PBE+D3(BJ) run on Al2NP (R3m), +1% biaxial strain in the (0001) plane finished: cell length a = 3.479 Å, c lattice constant = 17.28 Å, mass per unit volume = 2.721 g/cc, ⟨d_NN⟩ = 2.031 Å, smallest first-neighbour distance of aluminum = 1.899 Å, longest Al–neighbour distance in the first coordination sphere = 2.071 Å
r2SCAN run on TiNbAlC (P-3m1), -4.5% uniaxial strain along [0001] finished: cell length a = 3.111 Å, c lattice constant = 26.50 Å, mass per unit volume = 5.377 g/cc, ⟨d_NN⟩ = 2.301 Å, smallest first-neighbour distance of carbon = 2.104 Å, longest C–neighbour distance in the first coordination sphere = 2.191 Å
r2SCAN+D3(BJ) run on orthorhombic MoNbS8W2 (Pmm2, #25), biaxial ε_∥ = +3%, (010) plane finished: cell length a = 3.309 Å, b-axis length = 12.09 Å, c lattice constant = 5.735 Å, mass per unit volume = 5.882 g/cc, ⟨d_NN⟩ = 2.433 Å, smallest first-neighbour distance of sulfur = 2.420 Å
PBE+D3(BJ) run on SbSeI (Pnma), -2.4% biaxial strain in the (100) plane finished: cell length a = 8.773 Å, b-axis length = 4.009 Å, c lattice constant = 10.15 Å, mass per unit volume = 6.095 g/cc, ⟨d_NN⟩ = 2.814 Å, smallest first-neighbour distance of antimony = 2.655 Å [observed: SbSeI (Pnma): a = 8.708, b = 4.131, c = 10.422 Å (on the paper's own axes); unstrained SbSeI (Pnma): density 5.88 g/cm³ (298 K, X-ray)]
PBEsol run on orthorhombic GeO8SiSn2 (Cmmm, #65), pressurized to 8 GPa finished: cell length a = 6.286 Å, b-axis length = 6.400 Å, c lattice constant = 5.968 Å, mass per unit volume = 6.448 g/cc, ⟨d_NN⟩ = 1.843 Å, smallest first-neighbour distance of silicon = 1.761 Å
PBE run on InAlS3 (P63/mmc) finished: cell length a = 3.982 Å, c lattice constant = 15.38 Å, mass per unit volume = 3.741 g/cc, ⟨d_NN⟩ = 2.443 Å
PBE+D3(BJ) run on trigonal Te (P3_121, #152), pressurized to 4.5 GPa finished: cell length a = 4.113 Å, c lattice constant = 5.960 Å, mass per unit volume = 7.278 g/cc, ⟨d_NN⟩ = 2.919 Å, smallest first-neighbour distance of tellurium = 2.919 Å, longest Te–neighbour distance in the first coordination sphere = 2.919 Å [observed: Te (hexagonal, P3121) at ambient pressure: a = 4.457, c = 5.927 Å; Te (hexagonal-rhombohedral, metallic, P3121) at ambient pressure: density 6.24 g/cm³]
PBEsol run on orthorhombic O4SiSn (Cmmm, #65), biaxial ε_∥ = +1%, (010) plane finished: cell length a = 6.338 Å, b-axis length = 6.423 Å, c lattice constant = 2.986 Å, mass per unit volume = 5.759 g/cc, ⟨d_NN⟩ = 1.855 Å, smallest first-neighbour distance of oxygen = 1.780 Å
PBEsol run on cubic Br6NbTi (Fm-3m, #225), pressurized to 1 GPa finished: cell length a = 10.08 Å, mass per unit volume = 4.019 g/cc, ⟨d_NN⟩ = 2.509 Å, ⟨d_NN⟩ (Br site, 2-fold coordination) = 2.521 Å
PBEsol run on tetrataenite (FeNi) finished: cell length a = 2.467 Å, c lattice constant = 3.534 Å, mass per unit volume = 8.841 g/cc, ⟨d_NN⟩ = 2.467 Å, smallest first-neighbour distance of iron = 2.467 Å, longest Fe–neighbour distance in the first coordination sphere = 2.483 Å [observed: a = 2.533, c = 3.582 Å (tetrataenite, X-ray diffraction); FeNi (tetrataenite, P4/mmm): density 8.28 g/cm³]
PBE run on rhombohedral Mg2O5Zn3 (R3m, #160) finished: cell length a = 3.269 Å, c lattice constant = 39.93 Å, mass per unit volume = 4.378 g/cc, ⟨d_NN⟩ = 1.997 Å
PBE run on Hf3N2O3 (Cmcm), at 2 GPa finished: cell length a = 4.033 Å, b-axis length = 10.50 Å, c lattice constant = 10.52 Å, mass per unit volume = 9.117 g/cc, ⟨d_NN⟩ = 2.086 Å, smallest first-neighbour distance of hafnium = 2.065 Å